Task: estimate the HSE06 hybrid DFT result for Br4 Cl2 Ge3 in P-3m1 (+3.6% biaxial strain in the (0001) plane, other dimensions held).
Answer: calculated E_gap 3.01 eV

Task: estimate the HSE06 hybrid DFT result for wurtzite ZnSe in P6_3mc.
Answer: a-axis lattice constant 4.026 Å, c 6.605 Å, mass per unit volume 5.170 g/cm^3, mean nearest-neighbour distance 2.468 Å, smallest first-neighbour distance of zinc 2.468 Å and maximum first-shell bond length around zinc 2.473 Å
As measured, it has a = 3.996 Å (wurtzite, 298 K) and a density of 5.26 g/cm³ (wurtzite, 300 K).

Q: What does DFT-LDA give for C54H58Sn2 in P-1?
A: The electron effective mass is 1.31 m_e.

Q: What does r2SCAN+D3(BJ) give for Bi2 S1 Sb2 Te5 in R3m?
A: The calculated E_gap is 0.54 eV.

Q: What does optB86b-vdW give for Al1 Ga1 Np1 in P6/mmm (+1.2% biaxial strain in the (0001) plane)?
A: The magnetization M is 1.16 Bohr magnetons per atom.

Task: estimate the PET-OMat-S (machine-learned potential) result for Mn2CoPb3 in Cmmm.
Answer: cell volume per atom 20.5 Å³ per atom

Task: estimate the DD-RSH-CAM result for CsCl-type CaSe.
Answer: calculated E_gap 1.75 eV
Experimentally, CaSe (NaCl structure, Fm-3m) has a band gap of 3.85 eV (2 K, indirect, X-Gamma).

Task: estimate the DFT-LDA result for In4S2Se3Te in Pm (remark: doubtful: it includes the strain energy of another functional's geometry).
Answer: ΔHf -0.51 eV atom⁻¹

Q: What does DFT (PBEsol) give for Mo2 Rh3 in I4/mmm?
A: The cell volume per atom is 14.5 Å³ per atom.

Task: estimate the r2SCAN+rVV10 result for Ag1 Bi1 Te2 in P4/mmm.
Answer: cell volume per atom 29.4 Å³ per atom
In experiments on Ag1 Bi1 Te2 (P-3m1), the volume is 29.89 Å³/atom (diffraction).

Q: What does DFT (PBEsol) give for PtAg3 in I4/mmm?
A: The B0 is 154 GPa.

Q: What does HISS give for Al1 C2 O1 Ti4 in P-6m2?
A: The cell volume per atom is 11.6 Å³ per atom.

Task: estimate the rev-vdW-DF2 result for Sn3HfS3Se5 in P3m1 (+2% biaxial strain in the (0001) plane, other dimensions held).
Answer: median photon energy of the optical transitions 3.676 eV, E_strained − E_unstrained 8.027 meV per atom and mean in-plane stress σ∥ (positive = tensile) 2.552 GPa

Q: What does DFT (PBEsol) give for Mn1 Ni1 O8 S2 in P-3m1?
A: The G_VRH is 37.57 GPa, the Hill Young's modulus EH is 100.5 GPa, the elastic stiffness coefficient c11 is 199.9 GPa, the elastic stiffness coefficient c12 is 89.97 GPa, the elastic stiffness coefficient c13 is 68.69 GPa and the elastic stiffness coefficient c33 is 117.0 GPa.

Task: estimate the DFT (PBEsol) result for Ag2 Ge4 O9 in Pca2_1.
Answer: G_VRH 30.20 GPa, Hill Young's modulus EH 81.20 GPa, Hill-averaged Poisson ratio 0.344, polycrystalline longitudinal sound velocity 4.634 km/s and speed of sound (shear waves, polycrystal) 2.258 km/s

Q: What does DFT (PBEsol) give for LiSmAg2P2 in P-3m1?
A: The cell volume per atom is 17.4 Å³ per atom.

Q: What does HSE06 hybrid DFT give for S1 Sb2 Sr4 in I4/mmm (remark: doubtful)?
A: The electron effective mass is 0.30 m_e.

Q: What does PBEsol+DMFT give for Pd6SbTe2 in I4mm (+1% biaxial strain in the (001) plane)?
A: The highest long-lived on-site d-electron moment in the paramagnetic (PM) phase is 0.024 μ_B, the max. d-shell μ_inst is 0.722 μ_B and the mass enhancement factor is 1.039.

Q: What does rVV10 give for F7 P1 Pb1 in P-1?
A: The B0 is 37 GPa.

Task: estimate the HSE06 hybrid DFT result for Co3 Ni4 Ru1 Si4 in P-1 (remark: doubtful: it includes the strain energy of another functional's geometry).
Answer: ΔHf -0.33 eV atom⁻¹

Q: What does DFT (PBEsol) give for NiAs-type CrTe in P6_3/mmc?
A: The ΔHf is 0.05 eV atom⁻¹.

Task: estimate the MACE-MPA-0 (machine-learned potential) result for Lu2 Nb1 O7 Sc1 in Cm.
Answer: cell volume per atom 15.5 Å³ per atom

Task: estimate the mBEEF result for Ba4 O7 S1 Sn2 in C2/m.
Answer: electron effective mass 0.51 m_e

Q: What does PBEsol+D3(BJ) give for RbAgSiCl6 in P312?
A: The ΔHf is -1.23 eV atom⁻¹.